Formula & Space group & Case & lab value & Method & Atomic volume [A^3/atom] \\
\hline
AlIn3Sb4 & P3m1 & - & - & r2SCAN & 33.7 \\
Si2CSn & Fmm2 & (001) biaxial strain, ε = +2.4% & - & MS1 & 19.4 \\
Au3LiNa2C6 & R32 & - & - & SevenNet-l3i5+D3(BJ) (machine-learned potential) & 18.4 \\
BeO & P4_2/mnm & (110) biaxial strain, ε = +4.5% & unstrained BeO (P42/mnm): volume = 6.97 Å³/atom (diffraction) & PBEsol & 7.6 \\
BiPb4 & P-3m1 & - & - & HSE06 & 31.0 \\
antiperovskite SnSr3O & Pm-3m & - & - & HSE06 & 27.3 \\
IrCoLuGe2 & I-4m2 & (001) biaxial strain, ε = +0.75% & - & PET-OMat-S (machine-learned potential) & 16.7 \\
K3Cs2FrBr6 & C2/m & - & - & PET-MAD-S 1.6 (machine-learned potential) & 42.8 \\
ZrPdIn & P63/mmc & - & - & SevenNet-l3i5 (machine-learned potential) & 19.4 \\
Pb8Ca3Ba & R32 & - & - & LDA & 35.1 \\
LaCN2F & P2_1/m & - & - & PET-MAD-S 1.6 (machine-learned potential) & 13.5 \\
Mo2TaC & P6_3/mmc & - & - & r2SCAN & 14.1 \\
GeSi3 & Pmma & +1% uniaxial strain along [100] & - & PBEsol & 20.8 \\
zircon-type VLuO4 & - & at 6 gigapascals & VLuO4 (I41/amd) at ambient pressure: volume = 12.80 Å³/atom (298 K, diffraction) & PBEsol & 12.2 \\
BiGaMg & F-43m & - & - & PET-OMat-S (machine-learned potential) & 27.5 \\
Li3PSe4 & I-42m & - & - & LDA & 21.4 \\